At the HSE06@PBE level, RbAuCl₄ [P2₁/c] (same cell size and shape as KAuCl₄) shows a calculated band gap of 2.65 eV. Measurements on unstrained RbAuCl4 (layered ABX4 type, monoclinic, C2/c) find an optical gap of 2.37 eV (powder absorption spectroscopy).
According to HSE06@PBE, PbGe₃O₈ [C2/m] (+0.8% strain applied along the [010] axis) has a calculated E_g^dir of 1.999 eV.
At the M06-SX level, CaBaP₂Te₃Se₃ [P1] shows a calculated band gap of 2.32 eV.
According to DFT-PBEsol, Li₂HgSiS₂Se₂ [Ama2] has a volume per atom of 22.3 Å3/atom.
At the r2SCAN+rVV10 level, WSn₃S₆Se₂ [Pm] shows a density of states within about 0.4 eV of the Fermi energy of 0.181 states/eV per atom.
According to DFT-PBEsol, rock-salt GaN (ε_biax = +1.5% in the (110) plane) has a strain energy of 6.890 meV/atom and a ⟨σ_∥⟩ (tension positive) of 7.644 GPa.
At the r2SCAN-L level, hexagonal Sb₂Te (applied [112̄0]–[11̄00] shear of +1.5%) shows a density of states within about 0.2 eV of the Fermi energy of 0.072 states/eV per atom.
According to GW (G₀W₀@PBE), C7H3F2N [P21/m] has a calculated E_g^dir of 6.084 eV.